{"formula": "ordered Sn0.125Ge0.875Te", "sg": "Fm-3m", "xc": "hybrid DFT (HSE06)", "calculated band gap [eV]": 0.00}
{"formula": "alpha-Al4SiC4", "xc": "hybrid DFT (HSE06)", "calculated band gap [eV]": 1.93, "experiment": "band gap = 2.5 eV (hexagonal wurtzite-type Al4SiC4, phase modulated spectroscopic ellipsometry)"}
{"formula": "UBaSi2O8", "sg": "Cmcm", "xc": "hybrid DFT (HSE06)", "calculated band gap [eV]": 4.62}
{"formula": "Y3MnO7", "sg": "Amm2", "xc": "hybrid DFT (HSE06)", "calculated band gap [eV]": 0.79}
{"formula": "Cd3LaAs3", "sg": "Ama2", "xc": "hybrid DFT (HSE06)", "calculated band gap [eV]": 1.10}
{"formula": "CuLuSb2", "sg": "P4/nmm", "xc": "HSE06 with spin-orbit coupling", "calculated band gap [eV]": 0.00}
{"formula": "In2BeS4", "sg": "I-42m", "xc": "DFT (r2SCAN)", "calculated band gap [eV]": 2.18}
{"formula": "ZrCu2Li2Se4", "sg": "C2/m", "xc": "hybrid DFT (HSE06)", "calculated band gap [eV]": 0.60}
{"formula": "ZrLiGe", "sg": "P4/nmm", "xc": "DFT (r2SCAN)", "calculated band gap [eV]": 0.00}
{"formula": "Zn3Te2S", "sg": "P3m1", "xc": "r2SCAN+rVV10", "calculated band gap [eV]": 0.82}
{"formula": "TiZr5N6", "sg": "C2/m", "xc": "DFT (r2SCAN)", "calculated band gap [eV]": 0.00}
{"formula": "Sr2BiOsO6", "sg": "C2/m", "xc": "DFT (r2SCAN)", "calculated band gap [eV]": 1.03}
{"formula": "Hf5ScN6", "sg": "C2/m", "xc": "DFT (r2SCAN)", "calculated band gap [eV]": 0.00}
{"formula": "AgKSe", "sg": "P4/nmm", "xc": "hybrid DFT (HSE06)", "calculated band gap [eV]": 1.43}
{"formula": "ordered AgGaTe1.5Se0.5", "sg": "C2", "xc": "HSE06+D3", "calculated band gap [eV]": 1.38}
{"formula": "Al2Ca3Ge3O12 garnet", "xc": "DFT (r2SCAN)", "calculated band gap [eV]": 4.51, "experiment": "optical gap = 6.0 eV (garnet, approximate, absorption edge near 210 nm, diffuse reflectance)"}